First-principles data

Crystal, Space group, experiment, Functional, Result
Cs2ZnTe2, Ibam, -, r2SCAN+rVV10, volume per atom 41.9 Å³ per atom
Zr5Ge4, No. 62, -, r2SCAN meta-GGA, enthalpy of formation -0.92 eV per atom
TlAgHgSe3, No. 8, -, r2SCAN+rVV10, crystal density 7.20 g/cm³; energy above the lowest-energy combination of other phases 35 meV/atom; cohesion energy 2.61 eV per atom; N(EF) 0.02 per eV per atom
CoTi2O5, Cmcm, -, HSE06 hybrid DFT, calculated band-gap energy 3.25 eV
SrReO4, No. 60, -, r2SCAN meta-GGA, crystal density 6.21 g/cm³; energy above the lowest-energy combination of other phases 19 meV/atom; cohesion energy 5.80 eV per atom
(110) rutile titania surface, No. 136, ionisation energy 8.2 eV ((110) face), r2SCAN+U+rVV10, ionization energy 7.59 eV
diphosphorus pentaselenide, No. 43, -, r2SCAN+rVV10, bulk modulus 14 GPa
CaCoIn5, No. 123, -, GGA-PBEsol, crystal density 7.31 g/cm³; energy above the lowest-energy combination of other phases 20 meV/atom; N(EF) 0.41 per eV per atom